Simulation summary

Formula  Space group  Case  Theory  Remark  Result  observed
silver(I) chloride (AgCl)  P6_3mc, hexagonal  -  PET-OMat-S (machine-learned potential)  -  elastic constant C44 4.28 GPa  -
cubic zirconium mononitride  -  -  DFT-PBE  -  elastic constant C44 115.8 GPa; Poisson's ratio (Hill average) 0.255; longitudinal speed of sound in a polycrystal 7.906 km/s; transverse speed of sound in a polycrystal 4.535 km/s; elastic Debye temperature 650.4 K  C44 138 GPa (295 K, neutron scattering), Poisson's ratio 0.25, Debye temperature 515 K (calorimetric, heat capacity)
Al3PAs2  P3m1, trigonal  on the lattice of Ga3PAs2  PET-OMat-S (machine-learned potential)  -  elastic constant C44 36.83 GPa; Poisson's ratio (Hill average) 0.249; longitudinal speed of sound in a polycrystal 6.268 km/s; transverse speed of sound in a polycrystal 3.621 km/s; elastic Debye temperature 422.0 K  -
Ba2Pd4PGe3  P4mm, tetragonal  -  PET-OMat-S (machine-learned potential)  -  elastic constant C44 43.78 GPa  -
Mn2FeO3  P-3m1, trigonal  -  SevenNet-l3i5 (machine-learned potential)  -  elastic constant C44 27.63 GPa; Poisson's ratio (Hill average) 0.412; longitudinal speed of sound in a polycrystal 6.594 km/s; transverse speed of sound in a polycrystal 2.547 km/s; elastic Debye temperature 382.4 K  -
nickel monosulfide (NiS)  Fm-3m, cubic  -  DFT-PBE  -  elastic constant C44 33.58 GPa; Poisson's ratio (Hill average) 0.327; longitudinal speed of sound in a polycrystal 5.969 km/s; transverse speed of sound in a polycrystal 3.025 km/s; elastic Debye temperature 426.0 K  NiS (P63/mmc): Debye temperature 373 K (calorimetric, low-temperature heat capacity)
TaNbCN  P3m1, trigonal  -  PET-OMat-S (machine-learned potential)  -  elastic constant C44 153.7 GPa; Poisson's ratio (Hill average) 0.292; longitudinal speed of sound in a polycrystal 6.526 km/s; transverse speed of sound in a polycrystal 3.536 km/s; elastic Debye temperature 521.1 K  -
hexagonal diamond tin  P6_3/mmc, hexagonal  -  revPBE  -  elastic constant C44 17.05 GPa  -
low cristobalite (silicon dioxide)  -  -  DFT-r2SCAN  -  elastic constant C44 75.28 GPa; Poisson's ratio (Hill average) -0.237; longitudinal speed of sound in a polycrystal 5.541 km/s; transverse speed of sound in a polycrystal 4.277 km/s; elastic Debye temperature 560.2 K  C44 67.2 GPa (Brillouin scattering), Poisson's ratio -0.16 (α-cristobalite, average over directions), Debye temperature 475 K (α-cristobalite, calorimetric, low-temperature limit, approximate); SiO2 (amorphous): transverse speed of sound 3.76 km/s; SiO2 (amorphous, fused quartz): longitudinal speed of sound 5970 m/s, or 5.97 km/s (ultrasound)
CoCu2Al  P4mm  -  PET-OMat-S (machine-learned potential)  -  elastic constant C44 103.6 GPa; Poisson's ratio (Hill average) 0.363  -
Ba2Zr2Hf3O12  R-3, rhombohedral  -  PET-OMat-S (machine-learned potential)  -  elastic constant C44 55.19 GPa; Poisson's ratio (Hill average) 0.283; longitudinal speed of sound in a polycrystal 5.346 km/s; transverse speed of sound in a polycrystal 2.941 km/s; elastic Debye temperature 400.8 K  -
NbMoN2  P-6, hexagonal  -  PET-OMat-S (machine-learned potential)  -  elastic constant C44 120.2 GPa; Poisson's ratio (Hill average) 0.334; longitudinal speed of sound in a polycrystal 7.441 km/s; transverse speed of sound in a polycrystal 3.715 km/s; elastic Debye temperature 553.6 K  -
In4SbAs2P  P-42m, tetragonal  -  PET-OMAD-S+D3(BJ) (machine-learned potential)  -  elastic constant C44 32.98 GPa; Poisson's ratio (Hill average) 0.314; Vickers hardness (empirical estimate) 3.657 GPa; longitudinal speed of sound in a polycrystal 3.985 km/s; transverse speed of sound in a polycrystal 2.074 km/s; elastic Debye temperature 227.3 K  -
CsPt2S3  R-3m, rhombohedral  -  MACE-MPA-0 (machine-learned potential)  -  elastic constant C44 8.49 GPa; Poisson's ratio (Hill average) 0.300; longitudinal speed of sound in a polycrystal 2.980 km/s; transverse speed of sound in a polycrystal 1.593 km/s; elastic Debye temperature 175.2 K  -
YAlN2  P4/mmm, tetragonal  -  PET-MAD-S 1.6 (machine-learned potential)  -  elastic constant C44 146.4 GPa  -
SrCaCu2Sb2  P-3m1, trigonal  -  PET-OMat-S (machine-learned potential)  -  elastic constant C44 28.26 GPa  -
MgZnSn2O6  R3, rhombohedral  -  SevenNet-l3i5 (machine-learned potential)  -  elastic constant C44 41.83 GPa; Poisson's ratio (Hill average) 0.323; longitudinal speed of sound in a polycrystal 6.039 km/s; transverse speed of sound in a polycrystal 3.085 km/s; elastic Debye temperature 451.6 K  -
Ga2InAlSb4  P3m1, trigonal  -  PBE+D3  doubtful  elastic constant C44 20.89 GPa; Poisson's ratio (Hill average) 0.298; Vickers hardness (empirical estimate) 3.309 GPa; longitudinal speed of sound in a polycrystal 3.863 km/s; transverse speed of sound in a polycrystal 2.074 km/s; elastic Debye temperature 218.8 K  -
L12 PtNi3  Pm-3m  on the lattice of MnNi3  DFT-PBE  -  elastic constant C44 163.6 GPa; largest spin moment on one atom 0.641 μB  -
WO3  P4/nmm  -  PET-MAD-S 1.6 (machine-learned potential)  -  elastic constant C44 53.32 GPa  -
Al2AsBi  P3m1, trigonal  -  DFT (LDA)  -  elastic constant C44 22.51 GPa; Poisson's ratio (Hill average) 0.292; longitudinal speed of sound in a polycrystal 4.194 km/s; transverse speed of sound in a polycrystal 2.274 km/s; elastic Debye temperature 253.0 K  -
rock-salt scandium monoselenide  Fm-3m, cubic  -  DFT-PBE  -  elastic constant C44 21.75 GPa; Poisson's ratio (Hill average) 0.295; longitudinal speed of sound in a polycrystal 5.181 km/s; transverse speed of sound in a polycrystal 2.795 km/s; elastic Debye temperature 338.9 K  -
MoRe3S4Te4  R3m, rhombohedral  -  PET-MAD-S 1.6 (machine-learned potential)  -  elastic constant C44 28.69 GPa; Poisson's ratio (Hill average) 0.297; longitudinal speed of sound in a polycrystal 3.700 km/s; transverse speed of sound in a polycrystal 1.987 km/s; elastic Debye temperature 237.3 K  -
omega-phase titanium  -  -  GFN1-xTB (tight binding)  -  elastic constant C44 21.52 GPa; Poisson's ratio (Hill average) 0.369; longitudinal speed of sound in a polycrystal 6.778 km/s; transverse speed of sound in a polycrystal 3.090 km/s; elastic Debye temperature 394.1 K  C44 70.5 GPa (300 K, measured polycrystal stiffness); Ti (P63/mmc): Poisson's ratio 0.34 (>99% pure), longitudinal speed of sound 6100 m/s (298 K), transverse speed of sound 3125 m/s (298 K); Ti (hexagonal, P63/mmc): Debye temperature 426 K (approximate)